Computed values

| formula | space group | case | method | remark | result | lab value |
|---|---|---|---|---|---|---|
| Na2ZnSiS4 | Pc | - | PET-MAD-S 1.6 (machine-learned potential) | - | lowest optical phonon frequency at Γ (imaginary shown as negative) 59.50 cm^-1 | - |
| C₂₄F₁₆N₂ | P2₁/c | - | SevenNet-l3i5+D3(BJ) (machine-learned potential) | - | bulk elastic modulus 11 GPa | - |
| CoRu₂Cu | P4/mmm | - | SevenNet-0 (machine-learned potential) | - | bulk elastic modulus 189 GPa | - |
| COTe | R3m | -1% uniaxial strain along [11-20] | optB88-vdW | doubtful | electron effective mass m* 1.01 m_e | - |
| barium titanium selenide | I4/mcm | - | PBEsol+DMFT | - | largest local d moment surviving at long times in the paramagnet 0.000 μ_B; largest instantaneous d-shell magnetic moment 1.485 μ_B | - |
| NbW₇ | P4/mmm | - | OFR2 | - | density of states within about 0.2 eV of the Fermi energy 0.368 states/eV per atom | - |
| MgCd₄STe₄ | I4̄m2 | - | DFT-HSE06 | - | calculated minimum direct energy gap 1.841 eV | - |
| Hf5Fe4Al | P4/mmm | - | DFT (LDA) | - | calculated band gap E_g 0.00 eV | - |
| Mn₆In₂N | P4/mmm | - | DFT-r2SCAN | - | cell volume per atom 14.9 Å^3/atom | - |
| CuAs₂O₆ | P1̄ | -0.8% uniaxial strain along [010] | LMBJ | - | net magnetization 0.11 Bohr magnetons per atom | - |
| Pb₂SeTe | P4/mmm | - | DFT-r2SCAN | - | calculated band gap E_g 0.43 eV | PbSe0.5Te0.5 (alloy, Fm-3m): band gap 0.3 eV (300 K, optical gap) |
| Pb2CuInO3S | P4/nmm | - | DFT-PBEsol | - | formation energy per atom -0.93 eV per atom | - |
| Sc₂Pt₁₁AuIn₂ | I4/mmm | - | MGGAC | - | density of states within about 0.4 eV of the Fermi energy 0.508 states/eV per atom | - |
| pyrite-type SiN₂ | - | -1.2% biaxial strain in the (001) plane | DFT (LDA) | doubtful | directionally averaged hole effective mass (harmonic mean) 0.720 m_e | - |
| HfTa₂SiC₄ | P3m1 | - | HISS | without LO-TO splitting | maximum zone-center phonon frequency (no LO-TO splitting) 755 cm^-1 | - |
| Rh5Al3 | Cmmm | - | HSE12 | - | calculated band gap E_g 0.00 eV | - |
| CsHP₂MoO₉ | P2₁/c | - | DFT-PBEsol | - | Debye temperature from elastic wave velocities 235.6 K | - |
| 4H-germanium carbide | - | -1.5% uniaxial strain along [0001] | DFT-r2SCAN | without LO-TO splitting | maximum zone-center phonon frequency (no LO-TO splitting) 807 cm^-1 | - |
| Pt2Ni3CuAl6 | Amm2 | - | DFT-HSE06 | - | density of states within about 0.4 eV of the Fermi energy 0.247 states/eV per atom | - |
| Sr2CrTaO6 | P4/mbm | - | LAK | not the ground state | net magnetization 0.30 Bohr magnetons per atom | - |
| Nb₂WReS₈ | Pm | - | r2SCAN+rVV10 | - | cell volume per atom 18.6 Å^3/atom | - |
| GaAl₃As₂P₂ | Pm | -4.5% uniaxial strain along [010] | SevenNet-0+D3(BJ) (machine-learned potential) | - | ΔE vs. the undeformed cell 11.73 meV per atom; uniaxial stress (tension positive) -3.768 GPa | - |
| Ag₁₂Ga₃Au | Fmm2 | - | N12 | doubtful: it includes the strain energy of another functional's geometry | formation energy per atom -0.06 eV per atom | - |
| MgTi3Fe4 | R-3m | - | DFT-r2SCAN | doubtful | density of states within about 0.2 eV of the Fermi energy 0.653 states/eV per atom; spin polarization near the Fermi level -13.66 %; largest local spin magnetic moment μ_spin 2.416 μ_B | - |